Calculated properties

crystal & space group & system & experiment & theory & remark & highest optical phonon frequency at Γ [cm^-1] \\
\hline
TaPt₂ intermetallic & I4/mmm, No. 139 & - & - & hybrid DFT (HSE06) & without LO-TO splitting & 183 \\
In₂SSe₅Y₂ & Cm, No. 8 & under uniaxial strain of -1.5% in the [001] direction & - & r2SCAN+D3(BJ) & without LO-TO splitting & 289 \\
Mg3GaN3 & P4/mmm & - & - & HISS & without LO-TO splitting & 902 \\
CoCuAl intermetallic & P4/nmm, No. 129 & - & - & DFT (r2SCAN) & without LO-TO splitting & 302 \\
C₅Si₂Ta₂Ti & P3m1, No. 156 & (112̄0) in-plane biaxial strain of -4.5%, no out-of-plane cell relaxation & - & PET-OMAD-S (machine-learned potential) & without LO-TO splitting & 895 \\
WMo₃Ru₄ intermetallic & P6̄m2, No. 187 & - & - & hybrid DFT (HSE06) & without LO-TO splitting & 233 \\
platinum germanide PtGe₂ & Pnnm, No. 58 & - & - & PET-OMAD-S (machine-learned potential) & without LO-TO splitting & 234 \\
CoSnCl5F & P1 & at 1 GPa & - & hybrid DFT (HSE06) & without LO-TO splitting & 420 \\
CdSeSnTe₃Tl₂ & Cm, No. 8 & - & - & DFT (r2SCAN) & without LO-TO splitting & 143 \\
La₃RhAl₃Sn₂ intermetallic & P6̄2m, No. 189 & - & - & DFT (PBEsol) & without LO-TO splitting & 302 \\
NbIrPb intermetallic & F4̄3m, No. 216 & - & - & PET-OMat-S (machine-learned potential) & without LO-TO splitting & 179 \\
HfSeTe & C2/m, No. 12 & under biaxial strain of -1.5% in the (100) plane & - & r2SCAN+D3(BJ) & without LO-TO splitting & 213 \\
CoPdNi2 & R3m & - & - & EAM (force field) & without LO-TO splitting & 292 \\
CGaLuO & R3̄m, No. 166 & - & - & DFT (r2SCAN) & without LO-TO splitting & 670 \\
magnesium europium arsenide Mg₂EuAs₂ & P3̄m1, No. 164 & (0001) in-plane biaxial strain of -1.5%, no out-of-plane cell relaxation & - & DFT (PBEsol) & without LO-TO splitting & 288 \\
tin carbide Sn₂C₃ & I4̄m2, No. 119 & - & - & MACE-MPA-0 (machine-learned potential) & without LO-TO splitting & 782 \\
MoMnFeAl intermetallic & P4mm, No. 99 & under biaxial strain of +2.4% in the (100) plane & - & DFT (r2SCAN) & without LO-TO splitting & 358 \\
NiAs-type SnCu & P63/mmc & -1.2% biaxial strain in the (10-10) plane & - & DFT (r2SCAN) & without LO-TO splitting & 244 \\
C₂N₃Nb₆O & Cm, No. 8 & - & - & SevenNet-l3i5 (machine-learned potential) & without LO-TO splitting & 690 \\
calcium cadmium zinc telluride CaCd₂ZnTe₄ & R3m, No. 160 & - & - & DFT (r2SCAN) & without LO-TO splitting & 225 \\
Al₆As₅P & P4̄m2, No. 115 & - & - & DFT (r2SCAN) & without LO-TO splitting & 441 \\
RuNiCuAl₃ intermetallic & P4mm, No. 99 & - & - & DFT (PBEsol) & without LO-TO splitting & 362 \\
cobalt nitride Co₄N & Pm3̄m, No. 221 & under biaxial strain of -1.5% in the (111) plane & - & DFT (r2SCAN) & without LO-TO splitting & 692 \\
zinc-blende ZnS & F-43m & - & highest zone-centre phonon 278 cm⁻¹ (at 16 K, by Raman scattering) & DFT (PBEsol) & without LO-TO splitting & 279 \\